BaZr4(PO4)6 (R-3): theory against experiment

### Volume
| source | value | notes |
|---|---|---|
| r2SCAN | 14.96 Å³/atom | calculated |
| lab | 14.77 Å³/atom | diffraction |